Simulation summary

* w-BN (P63mc): DFT-HSE06 calculated energy gap 6.52 eV [lab value: BN (hexagonal, P63/mmc): band gap = 5.8 eV (298 K)]
* Ca17CuMo5ReO36 (P1): DFT-HSE06 calculated energy gap 1.80 eV
* HgSi₂O₄ (Imma): DFT-HSE06 calculated energy gap 3.39 eV
* Mn₁₃(As₃O₆)₄(OH)₁₄ (P1̄): r²SCAN+U+rVV10 calculated energy gap 2.34 eV
* La₂MgO₂ (lanthanum magnesium oxide) (I4/mmm): DFT-HSE06 calculated energy gap 0.00 eV
* Ba₂MgF₆ (barium magnesium fluoride) (I4/mmm): DFT-HSE06 calculated energy gap 9.00 eV
* Ir₇As₅Te₂Se₉ (P1): G0W0 with spin-orbit coupling calculated energy gap 0.89 eV
* Ag₂Al₂Sn₃GeS₈ (P2₁): DFT-HSE06 calculated energy gap 2.50 eV
* CdZnSeS (Pca2₁): DD-r²SCANH with spin-orbit coupling calculated energy gap 2.68 eV [lab value: Cd0.5Zn0.5S0.5Se0.5 (wurtzite, P63mc): band gap = 2.45 eV (film, 300 K, optical transmission)]
* Pd₅PtSnSi₂ (palladium platinum tin silicide) (P2₁2₁2₁): DFT-r2SCAN calculated energy gap 0.00 eV
* Be₂SbI (Pna2₁): DFT-HSE06 calculated energy gap 2.54 eV
* Tl₄Sn₃O₁₂ (thallium tin oxide) (P1̄): DFT-r2SCAN calculated energy gap 0.37 eV
* intermetallic Ta₂NiOs₃Rh₂ (P4mm): DFT-r2SCAN calculated energy gap 0.00 eV
* Nb6As2S7 (P-62m): B3LYP calculated energy gap 0.00 eV
* Cr₂B₉P₁₃ (Amm2): DFT-HSE06 calculated energy gap 0.53 eV
* intermetallic ScTi₂Tc₄ (R3̄m): DFT-r2SCAN calculated energy gap 0.00 eV
* calcium selenogallate (CaGa₂Se₄) (C2/m): DFT-HSE06 calculated energy gap 2.14 eV
* La₆SnTe₇ (lanthanum tin telluride) (P2₁): DFT-HSE06 calculated energy gap 0.50 eV
* YInAl₂O₆ (yttrium indium aluminum oxide) (Pmn2₁): DD-RSH-CAM with spin-orbit coupling calculated energy gap 6.16 eV
* Sr3Ir2O9 (R-3c): DFT-HSE06 calculated energy gap 2.24 eV
* Li₄CdZnIn₄Se₄S₆ (C2): DFT-HSE06 calculated energy gap 2.82 eV
* Sr₂Bi₂HfTa₂O₁₂ (Pc): G0W0 with spin-orbit coupling calculated energy gap 4.11 eV
* Ti₃Ta₂Ir₃O (titanium tantalum iridium oxide) (P6₃/mcm): DFT-PBEsol calculated energy gap 0.00 eV
* calcium scandium silicate (Ca₃Sc₂Si₃O₁₂) (Ia3̄d): DFT-HSE06 calculated energy gap 6.03 eV